Simulation summary

Al2GaN3 (space group #71), +0.8% uniaxial strain along [100]
functional: DFT-PBEsol
lowest optical phonon at the zone centre (negative if imaginary): 185.7 cm⁻¹
mean electronic relative permittivity: 5.966
long-wavelength refractive index (mean over directions): 2.442
experiment: Al2GaN3 (alloy, P63mc): refractive index = 2.174 (film, in the basal plane, prism coupling at 632.8 nm)